First-principles data

trigonal Sn5Ge3Si4 [P3m1] / PET-OMat-S (machine-learned potential) (remark: without LO-TO splitting) / top zone-centre optical mode 419 cm^-1
trigonal ordered Ge0.625Si0.375 [P3m1], uniaxially strained by -2.4% along [11-20], zero transverse strain / CHGNet 0.3.0 (machine-learned potential) (remark: without LO-TO splitting) / top zone-centre optical mode 412 cm^-1
rhombohedral HAsTe3 [R-3] / LDA (remark: without LO-TO splitting) / top zone-centre optical mode 663 cm^-1
Ge2Si [C2/m], +0.5% biaxial strain in the (001) plane / PBEsol (remark: without LO-TO splitting) / top zone-centre optical mode 456 cm^-1
rock-salt thallous bromide [Fm-3m], under uniaxial strain of -1.2% in the [001] direction / PBEsol (remark: without LO-TO splitting) / top zone-centre optical mode 67 cm^-1 [measured: unstrained TlBr (Pm-3m): zone-centre TO phonon = 43 cm⁻¹ (infrared reflectivity oscillator fit)]
wurtzite Si0.5Ge0.5 [P6_3mc] / MACE-MPA-0 (machine-learned potential) (remark: without LO-TO splitting) / top zone-centre optical mode 320 cm^-1 [measured: Si0.5Ge0.5 (diamond-type random alloy, Fd-3m): highest zone-centre phonon = 490 cm⁻¹ (film, 300 K, Raman scattering)]
monoclinic ordered Cd0.875Hg0.125Te [Cm] / SevenNet-0 (machine-learned potential) (remark: without LO-TO splitting) / top zone-centre optical mode 138 cm^-1
orthorhombic ordered Nb0.5Ta0.5TiSi2 [Pmmm] / PET-OMAD-S (machine-learned potential) (remark: without LO-TO splitting) / top zone-centre optical mode 395 cm^-1
Hf2N2S [P63/mmc] / PET-OMAD-S (machine-learned potential) (remark: without LO-TO splitting) / top zone-centre optical mode 618 cm^-1
tetragonal SnCoPF [P4/mmm] / PBE (remark: without LO-TO splitting) / top zone-centre optical mode 353 cm^-1
tetragonal HfSiGe2 [P-4m2] / PBE (remark: without LO-TO splitting) / top zone-centre optical mode 318 cm^-1
Pb2SnHf3O9 [P-3m1] / SevenNet-0 (machine-learned potential) (remark: without LO-TO splitting) / top zone-centre optical mode 818 cm^-1
antifluorite Mg2Sn [Fm-3m], at 1 GPa / PBEsol (remark: without LO-TO splitting) / top zone-centre optical mode 224 cm^-1 [measured: Mg2Sn (antifluorite, Fm-3m) at ambient pressure: highest zone-centre phonon = 221 cm⁻¹ (ceramic, 300 K, Raman spectroscopy)]
CdZnTe2 [R3m], -1% biaxial strain in the (0001) plane / PBE (remark: without LO-TO splitting) / top zone-centre optical mode 165 cm^-1
half-Heusler GdPtSb / CHGNet 0.3.0 (machine-learned potential) (remark: without LO-TO splitting) / top zone-centre optical mode 99 cm^-1
cubic ordered GaSb0.25As0.75 [P-43m] / PET-OMAD-S (machine-learned potential) (remark: without LO-TO splitting) / top zone-centre optical mode 245 cm^-1